[LDA] Ag4BrClI2 [I4mm]: computed band gap = 0.80 eV
[LDA] Al5GaAs5P [Pm, no. 6]: hole effective mass (harmonic mean over directions) = 0.346 mₑ
[PBE+D3(BJ)] HfTe2 (hafnium telluride) [P-3m1, no. 164]: electronic DOS in a window of about ±0.4 eV centered on the Fermi energy = 0.275 states/eV per atom
[PBE] Bi2O2Se (101) [I4/mmm, no. 139], film thickness 3.7 Å: E_surf = 0.29 J m⁻²
[HSE06@PBE] AlGa2PAs2 (100) [I-4m2, no. 119], film thickness 4.0 Å: computed band gap = 2.43 eV
[PBEsol] AlNb2C MAX phase (10-10), film thickness 8.0 Å: E_surf = 3.07 J m⁻²
[revPBE+D3(BJ)] Ag (110), film thickness 4.2 Å (remark: doubtful: it includes the strain energy of another functional's geometry): E_surf = 1.88 J m⁻² [measured: Ag (Fm-3m): mean surface energy = 1.14 J/m²]
[PBE] Sc3CuRu2 intermetallic [P-3m1, no. 164]: ΔEf = -0.49 eV atom⁻¹
[PBE] Ti3In intermetallic, slab model of the (0001) surface, thickness ≈ 7 Å, Hf substituted for the outermost In: electronic DOS in a window of about ±0.2 eV centered on the Fermi energy = 1.677 states/eV per atom, spin polarisation near the Fermi level = 16.83 %, largest local magnetic moment (spin contribution) = 0.522 μ_B
[PBE+D3(BJ)] MgO (magnesium oxide) (remark: doubtful: it includes the strain energy of another functional's geometry): ΔEf = -2.74 eV atom⁻¹ [measured: formation enthalpy = -603 kJ/mol (from combustion enthalpy of the element)]
[r²SCAN] HfZr2CN2 [P-3m1], (10-10) surface, 8.4 Å film: electronic DOS in a window of about ±0.2 eV centered on the Fermi energy = 0.338 states/eV per atom
[rev-vdW-DF2] GeSb2Te4 [R3m, no. 160], magnesium at the antimony position (site 2 of 2), substituted fraction x = 1/8: ΔE_sub = -1.46 eV
[PBEsol] CoB [Cmcm], (010) surface, 7.1 Å film: electronic DOS in a window of about ±0.2 eV centered on the Fermi energy = 0.596 states/eV per atom
[PBE] Ca2CuAl7 [Cmm2]: electronic DOS in a window of about ±0.4 eV centered on the Fermi energy = 0.265 states/eV per atom
[SevenNet-l3i5 (machine-learned potential)] matlockite (PbFCl) [P4/nmm], neutral F vacancy, 24-atom cell, from the pure elements (remark: doubtful): ΔEf = 4.07 eV
[r²SCAN] stannite Cu2CdGeSe4 [I-42m]: unit-cell edge length a = 5.774 Å, unit-cell parameter c = 11.08 Å [measured: a = 5.749, c = 11.056 Å (stannite, 300 K)]
[WC] AuScO2 (gold scandium oxide) [P6_3/mmc, no. 194], (10-10) surface plane, film thickness 5.6 Å: ionisation energy = 5.46 eV
[r²SCAN] MgFeF4 (magnesium iron fluoride), slab model of the (100) surface, ~10 Å thick ({110} of the parent tetragonal lattice), outermost F replaced by H: ionisation energy = 4.67 eV
[SCAN] ordered Ta1.5Nb1.5W [Pmmm, no. 47]: computed band gap = 0.00 eV
[PBEsol] AlBN2 (11-20) [P3m1, no. 156], film thickness 8.6 Å: E_surf = 1.11 J m⁻²
[HSE06@PBE] LiAlW2O8 (lithium aluminum tungsten oxide) [P2, no. 3]: computed largest energy gap near the Fermi level = 4.831 eV, computed energy gap between occupied and unoccupied states = 4.831 eV
[HSE06@PBE] SnS2 (tin sulfide) [I-42d, no. 122], (110) surface plane, film thickness 10.9 Å: computed band gap = 2.55 eV [measured: bulk SnS2 (hexagonal, P-3m1): band gap = 2.3 eV]
[PBE] PtCu6 [C2/m], (100) surface, 4.3 Å film: mean nearest-neighbour distance = 2.509 Å, film thickness t from the outermost nuclear positions = 3.474 Å, shortest interatomic distance = 2.483 Å
[PBE+D3(BJ)] akimotoite (MgSiO3) [R-3, no. 148], (10-11) surface plane, film thickness 7.8 Å: ionisation energy = 5.43 eV
[r2SCAN+SOC] Ba2TiNbO6 (barium titanium niobium oxide) [P4/mmm, no. 123], neutral hydrogen interstitial, 30-atom simulation cell: electronic DOS in a window of about ±0.4 eV centered on the Fermi energy = 0.246 states/eV per atom
[r2SCAN+D3(BJ)] inverse spinel Ga2MgO4 [Imma, no. 74], neutral magnesium monovacancy, 28-atom cell, chemical potentials of the pure elements (remark: doubtful: it includes the strain energy of another functional's geometry): ΔEf = 9.78 eV
[LDA] ZnO (zinc oxide), (10-10) surface plane, film thickness 5.7 Å (remark: doubtful: it includes the strain energy of another functional's geometry): E_surf = 0.97 J m⁻²
[MS2] rock-salt MgS [Fm-3m], (001) surface, 7.8 Å film: computed band gap = 3.31 eV
[LDA] CdCl2-type NiCl2 [R-3m], sheet, 2 layers: ionisation energy = 6.36 eV
[PBEsol] CaV2As2 (calcium vanadium arsenide) [P-3m1, no. 164], (11-20) surface plane, film thickness 7.9 Å: work function Φ = 3.79 eV
[revPBE] alpha-PbO2-type GeO2 [Pbcn]: computed minimum vertical band gap = 1.544 eV [measured: GeO2 (rutile, P42/mnm): band gap = 4.68 eV (10 K, optical absorption)]
[PBE] Ga3AsSb2 (010) [Imm2, no. 44], film thickness 12.7 Å: electron affinity χ = 4.19 eV